Simulation summary

RhTl3 [Pnma] / DFT (r2SCAN) / computed band gap: 0.0 eV
W2Si3As3S4 [P-6] / hybrid DFT (HSE06) / computed band gap: 1.5 eV
MgZnO2 [P3m1] / G0W0 with spin-orbit coupling / computed band gap: 4.0 eV; vs measured: Mg0.5Zn0.5O (alloy): band gap 4.5 eV (film)
GdAuO3 [Pbcm] / hybrid DFT (HSE06) / computed band gap: 3.7 eV
Fe5CoB2 [Amm2] / DFT (r2SCAN) / computed band gap: 0.0 eV
Ba6Sr4Mg2Ga2OsTa2W3O30 [Immm] / r2SCAN+U / computed band gap: 0.4 eV
MgSn2Te3 [P-3m1] / hybrid DFT (HSE06) (remark: without spin-orbit coupling) / computed band gap: 0.1 eV
sodium iodide [P63/mmc] / DD-r2SCANH with spin-orbit coupling / computed band gap: 6.0 eV; vs measured: NaI (Fm-3m): band gap 6.0 eV
Pb2SnGeS4 [R3m] / hybrid DFT (HSE06) / computed band gap: 0.7 eV
Hf2CdC [P63/mmc] / DFT (r2SCAN) / computed band gap: 0.0 eV
MoO2F [P4/mmm] / r2SCAN+rVV10 / computed band gap: 0.0 eV
V3Co2PN [P4/mmm] / DFT (r2SCAN) / computed band gap: 0.0 eV
Co4Sn6Te3S3 [R3] / hybrid DFT (HSE06) / computed band gap: 1.0 eV
M'-dysprosium tantalate / hybrid DFT (HSE06) (remark: 4f levels left out) / computed band gap: 5.7 eV
AlNbO3 [P-6m2] / hybrid DFT (HSE06) / computed band gap: 1.9 eV
NiB4O7 [F-43m] / r2SCAN+U / computed band gap: 4.5 eV
Al2GeSe [I-42d] / hybrid DFT (HSE06) / computed band gap: 1.8 eV
WAl2C2 [P-6m2] / DFT (r2SCAN) / computed band gap: 0.0 eV
scandium aluminate perovskite [Pnma] / DD-r2SCANH / computed band gap: 7.7 eV
CoRhGa6 [Cmmm] / DFT (r2SCAN) / computed band gap: 0.0 eV
aluminum monobromide [Cmcm] / DD-RSH-CAM with spin-orbit coupling / computed band gap: 1.8 eV
Al2Ge3O9 [C2/c] / hybrid DFT (HSE06) / computed band gap: 4.4 eV
NaLiZn4In2Te8 [Pm] / hybrid DFT (HSE06) / computed band gap: 2.0 eV
CaCo2O4 [Pnma] / DD-r2SCANH / computed band gap: 3.3 eV